DFT results

antifluorite Rb<sub>2</sub>Se in Fm-3m, No. 225, (110) in-plane biaxial strain of +2.4% / GGA-PBE / volume 46 Å³ per atom [lab value: unstrained Rb2Se (Fm-3m): volume = 42.97 Å³/atom (diffraction)]
Ga5AlN5As in Cm / SevenNet-l3i5 (machine-learned potential) / volume 13 Å³ per atom
TaW4 in C2/m, -1.2% biaxial strain in the (001) plane / PET-OMat-S (machine-learned potential) / volume 16 Å³ per atom
CuAu-I ordered GaInAs<sub>2</sub>, at p = 6 GPa / PET-MAD-S 1.6 (machine-learned potential) / volume 23 Å³ per atom
Bi<sub>2</sub>W<sub>3</sub>Sc<sub>3</sub> in Amm2, No. 38, at p = 2 GPa / optB88-vdW / volume 21 Å³ per atom
ZnPb in P-6m2 / PET-MAD-S 1.6 (machine-learned potential) / volume 24 Å³ per atom
ZrHfSi<sub>2</sub>O<sub>8</sub> in Cmm2, No. 35 / MACE-MPA-0+D3(BJ) (machine-learned potential) / volume 10 Å³ per atom
Ba2CaWO6 in Fm-3m, +1.6% biaxial strain in the (001) plane / GGA-PBEsol / volume 15 Å³ per atom [lab value: unstrained Ba2CaWO6 (I4/m): volume = 14.81 Å³/atom (diffraction)]
AlInAsSb in Ima2, No. 46, Ima2 site ordering / GGA-PBEsol / volume 29 Å³ per atom
Hf<sub>2</sub>BiKO<sub>6</sub> in Pmm2, No. 25 / PET-OMAD-S+D3(BJ) (machine-learned potential) / volume 14 Å³ per atom
Ni<sub>6</sub>PtFe in P4/mmm, No. 123 / MACE-MPA-0 (machine-learned potential) / volume 12 Å³ per atom
Ge<sub>5</sub>Si<sub>3</sub> in P3m1, No. 156, -2.4% [0001] uniaxial strain / GFN1-xTB (tight binding) / volume 23 Å³ per atom
GaAl2P3 in P3m1 / GFN1-xTB (tight binding) / volume 22 Å³ per atom
Ti<sub>3</sub>WSi<sub>4</sub> in Pmm2, No. 25, (010) in-plane biaxial strain of +0.5% / GGA-PBEsol / volume 15 Å³ per atom
Sn<sub>2</sub>Ge<sub>2</sub>SSe<sub>7</sub> in Cm, No. 8, +2% [001] uniaxial strain / PBE+D3(BJ) / volume 24 Å³ per atom
Fe<sub>14</sub>Cr<sub>3</sub>Dy<sub>2</sub>P<sub>3</sub> in R-3m, No. 166 / GGA-PBE / volume 14 Å³ per atom